r2SCAN meta-GGA predicts that trigonal NbReSSe3 (space group P3m1, No. 156) has a magnetic moment of 0.01 Bohr magnetons per atom. In experiments on In0.5Al0.5P (zincblende random alloy, F-43m), the smallest direct gap is 2.6 eV (film, low-temperature optical absorption). GW (G0W0@PBE) predicts that tetragonal ordered In0.5Al0.5P (space group P-4m2, No. 115) (-0.8% (001) biaxial strain) has a theoretical electronic band gap of 2.15 eV. rev-vdW-DF2 gives monoclinic CrPtTe4 (space group P2/m, No. 10) an electronic DOS in a window of about ±0.2 eV centered on the Fermi energy of 0.386 states/eV per atom, a spin polarisation in the vicinity of the Fermi level of 18.88 % and a largest on-site spin moment of 2.813 μ_B. rev-vdW-DF2 gives trigonal Sn2Si4C3Ge3 (space group P3m1, No. 156) a unit cell dimension a of 3.381 Å, a lattice parameter c of 21.19 Å, a D_calc of 4.778 g/cc and an avg. NN distance rNN of 2.132 Å. When Sn3N4 (Fd-3m) is measured, the Vickers hardness is 11 GPa (load 1 N). r2SCAN meta-GGA predicts that cubic tin(IV) nitride (space group I-43d, No. 220) has a Voigt-Reuss-Hill Poisson ratio ν_VRH of 0.276 and a theoretical Vickers hardness (Hv, empirical model) of 7.330 GPa. DFT (PBEsol) gives orthorhombic MnFe2Ni5 (space group C222, No. 21) (+2% (001) biaxial strain) a longest Mn bond length in the first coordination shell of 2.573 Å and a lattice strain Δd/d0 of the (001) planes of -1.186 %. revPBE gives a 2D sheet of TaMoS2Se2 an electronic DOS in a window of about ±0.2 eV centered on the Fermi energy of 0.486 states/eV per atom. AM05 predicts that hexagonal FePtNi2 (space group P-6m2, No. 187) (under uniaxial strain of +2.4% in the [1-100] direction) has a magnetic moment of 1.06 Bohr magnetons per atom. DFT-LDA gives rhombohedral TiSi3O8 (space group R3m, No. 160) ([0001], [1-100] shear strain component = +3.38%) (remark: doubtful: the differences between the cells may be largely numerical noise or rounding) a direction-averaged hole mass mh (harmonic mean) of 1.450 m_0. PET-OMat-S (machine-learned potential) gives tetragonal MoRuCuAl6 (space group I4mm, No. 107) an elastic tensor component C44 of 41.96 GPa. r²SCAN+D4 predicts that orthorhombic Cd2ZnS3 (space group Imm2, No. 44) has a low-frequency dielectric constant of 8.9. PBE+D3(BJ) predicts that LuNbSe6 (space group Pm) (at 1 GPa) has a longest Se bond length in the first coordination shell of 2.859 Å and a volumetric strain of -2.142 %. SCAN gives cubic KNaSe (space group F-43m, No. 216) (in the unit cell of RbNaSe) (remark: without LO-TO splitting) a maximum zone-center phonon frequency (no LO-TO splitting) of 142 cm^-1. SevenNet-l3i5 (machine-learned potential) predicts that cubic caesium bismuthide (space group Fm-3m, No. 225) has a VRH shear modulus G of 6.76 GPa, a VRH-averaged elastic modulus E of 18.22 GPa, an elastic tensor component C11 of 25.27 GPa, an elastic tensor component C12 of 17.30 GPa, an elastic tensor component C44 of 9.63 GPa and a Voigt-Reuss-Hill Poisson ratio ν_VRH of 0.348. PET-OMat-S+D3(BJ) (machine-learned potential) gives cinnabar (mercuric sulfide) (space group P3221, No. 154) (-3% biaxial strain in (0001), no Poisson relaxation) an E_strain of 8.261 meV/atom and an average of the two in-plane principal stresses (tension taken as positive) of -2.049 GPa. HSE06 hybrid DFT gives trigonal ordered Sc0.5In0.5N (space group P-3m1, No. 164) a theoretical minimum direct energy gap of 2.285 eV. PBE+U predicts that Ba3Ru2CoO9 (space group P-3m1) has a volume per atom of 13.7 A^3/atom. Measurements on S (Fddd) find a band gap of 2.65 eV (298 K). HSE06 hybrid DFT predicts that trigonal sulphur (space group P3121, No. 152) has a theoretical electronic band gap of 2.31 eV. r2SCAN meta-GGA gives Al4N3F3 (space group C2) (+2% biaxial strain in the (001) plane) an electron band mass of 0.36 m_0. vdW-DF2 predicts that Mg2NiCd2Zn (space group F222) (+2% uniaxial strain along [100]) has an electronic DOS in a window of about ±0.4 eV centered on the Fermi energy of 0.339 states/eV per atom, an E_strain of 1.335 meV/atom and a uniaxial stress (+ tensile, − compressive) of 1.183 GPa. DFT-LDA predicts that Pb2GeSi5 (space group Cm) (remark: without LO-TO splitting) has a maximum zone-center phonon frequency (no LO-TO splitting) of 443 cm^-1. DFT (PBE) gives tetragonal Mn2PtNi9 (space group P4/mmm, No. 123) a D_calc of 9.859 g/cc, an avg. NN distance rNN of 2.528 Å, a unit cell dimension a of 3.600 Å, a lattice parameter c of 10.83 Å and a Mn-site bond length averaged over the 12 nearest neighbours of 2.534 Å. SevenNet-l3i5 (machine-learned potential) predicts that orthorhombic Hf3SnO8 (space group Amm2, No. 38) has a volume per atom of 11.5 A^3/atom. DFT (PBE) predicts that monoclinic HfGeSiO6 (space group P2, No. 3) has a D_calc of 3.708 g/cc, an avg. NN distance rNN of 1.715 Å, a unit cell dimension a of 5.387 Å, a b-axis length of 6.173 Å, a lattice parameter c of 5.686 Å and a conventional unit cell angle β of 117.3 °.